DFT results

- CoPdSi(100) (No. 129), 3.5 Å film: PBEsol+SOC total magnetic moment per atom 0.35 μB/atom
- Hf2TiVN4(11-20) (No. 166), 7.7 Å film: HSE06 hybrid DFT (remark: doubtful: it includes the strain energy of another functional's geometry) specific surface energy 2.44 J m⁻²
- ordered CdSe0.75S0.25 (No. 38): DFT (PBEsol) volume 28.8 Å3/atom
- Mn2CoSn (No. 216), Fe_Sn, 12.5% Fe: DFT (PBEsol) (remark: doubtful) average DOS within approximately ±0.4 eV of the Fermi level 0.897 states/eV per atom, spin polarization near EF 38.18 %, total magnetization of the cell 27.99 Bohr magnetons, maximum site-projected spin moment 3.375 Bohr magnetons
- BaSrRhGe (No. 160), Mg_Sr, 1 in 7: rev-vdW-DF2 average DOS within approximately ±0.4 eV of the Fermi level 0.876 states/eV per atom
- Hf2TaAu(110) (No. 123), 11.8 Å film: HSE06 hybrid DFT average DOS within approximately ±0.2 eV of the Fermi level 0.560 states/eV per atom
- NbMo3S7Se (Cm), neutral Mo vacancy (next to 6 S), 24-atom cell: rVV10 (remark: doubtful: the cell, or its vacuum, may be too small for this result) average DOS within approximately ±0.4 eV of the Fermi level 0.203 states/eV per atom
- B2 TiRu (No. 221), Fe_Ru, 1 in 16: r2SCAN meta-GGA average DOS within approximately ±0.4 eV of the Fermi level 0.256 states/eV per atom
- Mn2IrRhCo2Al2 (No. 115), Co_Al (q = 0), 32-atom cell: r2SCAN meta-GGA average DOS within approximately ±0.4 eV of the Fermi level 0.588 states/eV per atom, spin polarization near EF 26.73 %, total magnetization of the cell 38.13 Bohr magnetons, maximum site-projected spin moment 3.385 Bohr magnetons
- CaAgGa4(110) (No. 12), 10.2 Å film: DFT-LDA (remark: doubtful: it includes the strain energy of another functional's geometry) specific surface energy 0.87 J m⁻²
- beta-B3Si: N12 calculated largest spacing between adjacent energy levels near the Fermi level 1.352 eV, calculated highest occupied to lowest unoccupied eigenvalue gap 1.352 eV; vs lab value: band gap 2.0 eV (diffuse reflectance)
- Mg2Ni4C (No. 141): MACE-MPA-0 (machine-learned potential) bulk modulus 127 GPa
- FeZrBr6 (No. 12): optB88-vdW+U maximum site-projected spin moment 3.661 Bohr magnetons
- YSeF (No. 62), H_i (q = 0), 24-atom cell: HSE06 hybrid DFT calculated largest spacing between adjacent energy levels near the Fermi level 1.005 eV, calculated highest occupied to lowest unoccupied eigenvalue gap 0.743 eV, total magnetization of the cell 1 Bohr magnetons, maximum site-projected spin moment 0.202 Bohr magnetons
- InSiTe3 (No. 162), 2D sheet, 3 layers: r2SCAN+D3(BJ) harmonic mean of the directional hole effective masses 0.316 m_e
- Zr3Co2PdAl3(10-10) (No. 189), 18.0 Å film: OFR2 (remark: doubtful: it includes the strain energy of another functional's geometry) specific surface energy 2.25 J m⁻²
- NaAg3ZrS4 (P-43m): r2SCAN meta-GGA bulk modulus 35 GPa
- La2Ru3RhGe4 (No. 115), La_Ru (q = 0) (site 1 of 3), 30-atom cell, from the pure elements: PET-OMat-S (machine-learned potential) ΔEf 2.50 eV
- CsTlZn2Sb2 (No. 164): HSE06 hybrid DFT calculated largest spacing between adjacent energy levels near the Fermi level 0.825 eV, calculated highest occupied to lowest unoccupied eigenvalue gap 0.825 eV
- CuInSn (F-43m), (110) surface, 4.5 Å film: r2SCAN meta-GGA specific surface energy 0.67 J m⁻²
- GaAlBAs3(100) (No. 44), 7.5 Å film: HISS EA 4.29 eV
- geikielite (MgTiO3) (No. 148), Lu_Ti, 1 in 8: r2SCAN meta-GGA substitution energy E_sub 2.68 eV
- Cu2ZrS3 (P21/m), sheet, 1 layer: r2SCAN+D3(BJ)-ATM+SOC (remark: doubtful: it includes the strain energy of another functional's geometry) formation enthalpy -0.94 eV atom⁻¹
- La2Pd4GeAs3 (No. 21), Si_As (5-fold site), 1 in 9: r2SCAN meta-GGA average DOS within approximately ±0.4 eV of the Fermi level 0.414 states/eV per atom
- Co2Pt2Cu (Imm2), (110) surface, 4.3 Å film: DFT (PBEsol) calculated VBM–CBM gap 0.00 eV
- ZrNbRu2 (No. 123), Ru_Zr (q = 0), 32-atom cell, from the pure elements: PET-OMAD-S (machine-learned potential) ΔEf 1.17 eV
- Cu7Ge (Fm-3m), neutral Ge-on-Cu antisite (next to 12 Cu), 32-atom cell, Ge-rich: r2SCAN+SOC (remark: doubtful) ΔEf 0.23 eV
- CoMn2S4 (No. 12): r2SCAN meta-GGA (remark: not the ground state; doubtful: the cell isn't fully relaxed) volume 16.4 Å3/atom
- Sr2MnGaO5 (No. 46), v_Mn (q = 0), 36-atom cell: r2SCAN meta-GGA average DOS within approximately ±0.4 eV of the Fermi level 0.101 states/eV per atom, spin polarization near EF 96.07 %, total magnetization of the cell 9 Bohr magnetons, maximum site-projected spin moment 2.639 Bohr magnetons
- NaYP2O7 (No. 4), Si_P (site 1 of 2), 1 in 8: r2SCAN meta-GGA substitution energy E_sub 1.51 eV
- CuAgZnSnS4 (P21): DFT (PBEsol) formation enthalpy -0.40 eV atom⁻¹
- Ag2VPO6 (C2/m), Hf substituting for V, 1 in 4: HSE06 hybrid DFT (remark: doubtful) calculated largest spacing between adjacent energy levels near the Fermi level 1.719 eV